{"compound": "TiPdSi", "space_group": "F-43m", "system": "(1 1 0) face, slab thickness = 8.2 Å", "method": "WC", "CBM depth below vacuum [eV]": 3.7}
{"compound": "Pd2Te2SeS", "space_group": "P3m1", "system": "nitrogen replacing selenium (NSe) (site 2 of 2), 1 in every 6 substituted", "method": "PBE+D3(BJ)", "density of electronic states g(E) within roughly 0.4 eV on either side of the Fermi level [states/eV per atom]": 0.468}
{"compound": "B3P2N", "space_group": "Cmc21", "method": "PBEsol", "remark": "doubtful: it includes the strain energy of another functional's geometry", "enthalpy of formation [eV/atom]": -0.5}
{"compound": "TiSTe", "system": "sheet", "method": "HSE06", "remark": "doubtful", "IP [eV]": 5.4}
{"compound": "In3PAs2", "space_group": "C2221", "system": "(1 1 0) face, slab thickness = 11.4 Å", "method": "HSEsol", "calculated bandgap [eV]": 1.5, "observed": "bulk In3PAs2 (alloy, F-43m): band gap 0.7 eV (0 K, transmission edge and photoluminescence)"}
{"compound": "TiSeS", "space_group": "P-3m1", "system": "phosphorus replacing sulfur (PS), 1 in every 8 substituted", "method": "PBE+D3(BJ)", "a-axis lattice constant [Å]": 3.409, "unit-cell edge length c [Å]": 11.28, "average distance from the dopant site to its 3 nearest neighbors [Å]": 2.450, "ΔV_atom/V_atom [%]": -1.127}
{"compound": "SnP3", "space_group": "R-3m", "system": "neutral tin on the phosphorus site (SnP), calculated in a cell of 32 atoms", "method": "LDA", "density of electronic states g(E) within roughly 0.4 eV on either side of the Fermi level [states/eV per atom]": 0.220}
{"compound": "Ga3AlN2P2", "space_group": "P3m1", "method": "PBEsol", "density of electronic states g(E) within roughly 0.4 eV on either side of the Fermi level [states/eV per atom]": 0.077}
{"compound": "BaB6", "space_group": "R-3m", "system": "neutral boron vacancy (VB), 28-atom supercell at +3% (111) epitaxial strain", "method": "PBEsol", "remark": "doubtful", "net spin magnetic moment per cell [μ_B]": 0.157, "largest single-site spin moment (m_max) [μ_B]": 0.063}
{"compound": "Li4Mg3Cd", "space_group": "R-3m", "system": "neutral magnesium vacancy (VMg) (8-fold site), calculated in a cell of 32 atoms", "method": "LDA", "average outward breathing displacement of the defect's nearest neighbours [Å]": -0.149, "largest atomic shift in the host crystal [Å]": 0.169}
{"compound": "CoNiSi4", "space_group": "R-3m", "system": "(11-20) face, slab thickness = 5.7 Å", "method": "PBE", "γ_surf [J m⁻²]": 1.6}
{"compound": "B3N2P", "space_group": "P3m1", "system": "oxygen replacing nitrogen (ON) (site 1 of 2), 25% O substitution", "method": "MS2", "density of electronic states g(E) within roughly 0.4 eV on either side of the Fermi level [states/eV per atom]": 0.059}
{"compound": "Mg2H2O3", "space_group": "P-3m1", "system": "sheet, 1 layer", "method": "optB88-vdW", "CBM depth below vacuum [eV]": 0.8}
{"compound": "Ta2O5", "space_group": "Cmmm", "system": "(0 1 0) face, slab thickness = 19.5 Å", "method": "r2SCAN", "IP [eV]": 5.9}
{"compound": "MnFe2Ni5", "space_group": "Cmmm", "method": "SevenNet-l3i5 (machine-learned potential)", "bulk elastic modulus [GPa]": 131}
{"compound": "WMoC", "space_group": "P21/c", "system": "(0 0 1) face, slab thickness = 9.1 Å", "method": "PBE", "calculated bandgap [eV]": 0.0}